compound, symmetry, system, lab value, theory, remark, result
SiO2, #70, "biaxial ε∥ = +1%, (001) plane", unstrained SiO2 (P3221): volume 12.57 Å³/atom (diffraction), PBEsol, -, volume per atom 14.0 Å³ per atom
Sn3PtS8, #166, "biaxial ε∥ = +0.8%, (0001) plane", -, PBEsol, -, strain along the (0001) plane normal -0.318 %
NbZrN2, #187, -, -, LAK, -, density of states within about 0.2 eV of the Fermi energy 0.402 states/eV per atom
GeSi2O6, #21, "ε_[100] = +1.6%, uniaxial", -, PBE, -, volume per atom 15.0 Å³ per atom
PbHg2ZnTe4, #25, "biaxial ε∥ = +0.5%, (001) plane", -, PBEsol, -, maximum first-shell Hg–neighbour separation r_max 2.941 Å; strain along the (001) plane normal -0.802 %
VO2, I4/m, -, -, PBE, -, highest spin magnetic moment among all atomic sites 0.791 Bohr magnetons
WC-type MoN, P-6m2, -, MoN (P63mc): volume 10.01 Å³/atom (diffraction), PET-OMAD-S (machine-learned potential), -, volume per atom 9.9 Å³ per atom
WCrO6, #11, -, -, rev-vdW-DF2, -, length of lattice vector a 3.896 Å; cell length b 3.621 Å; c 13.85 Å; crystal density 5.642 g/cm3; ⟨dNN⟩ 1.728 Å; lattice parameter β (conventional cell) 90.08 degrees
NiFe, #166, -, "NiFe (alloy, Fm-3m): saturation moment per atom 1.64 μB (magnetic induction)", r2SCAN, -, net spin moment 1.74 Bohr magnetons per atom
ordered Si0.25Ge0.75, #115, -, -, PBEsol, doubtful: the gap is so narrow that the bands may be inverted, hole effective mass (harmonic mean over directions) 0.085 mₑ
ordered Ta0.5Nb0.5As0.5P0.5, #44, "ε_[100] = +1%, uniaxial", -, PET-OMat-S (machine-learned potential), -, volume per atom 16.9 Å³ per atom
Nb2O5, #55, -, Nb2O5 (phase not stated): formation enthalpy -1940 kJ/mol (298 K), WC, doubtful: it includes the strain energy of another functional's geometry, formation enthalpy -2.68 eV atom⁻¹
MgSnGe2N4, #8, under 20 GPa, -, LDA, -, me* 0.55 mₑ
ordered Ga0.5Al0.5Sb, #160, "biaxial ε∥ = +1.5%, (0001) plane", -, PET-MAD-S 1.6 (machine-learned potential), without LO-TO splitting, highest Γ-point phonon frequency 315 cm^-1
ordered W0.2Mo0.8C, #38, "biaxial ε∥ = +1.6%, (001) plane", -, BLYP, -, density of states within about 0.2 eV of the Fermi energy 0.208 states/eV per atom
cubic Na3Bi, -, -, "Na3Bi (P63/mmc): band gap 0.36 eV (film, 1 layer, 5 K, scanning tunnelling spectroscopy)", r2SCAN, -, theoretical Eg 0.26 eV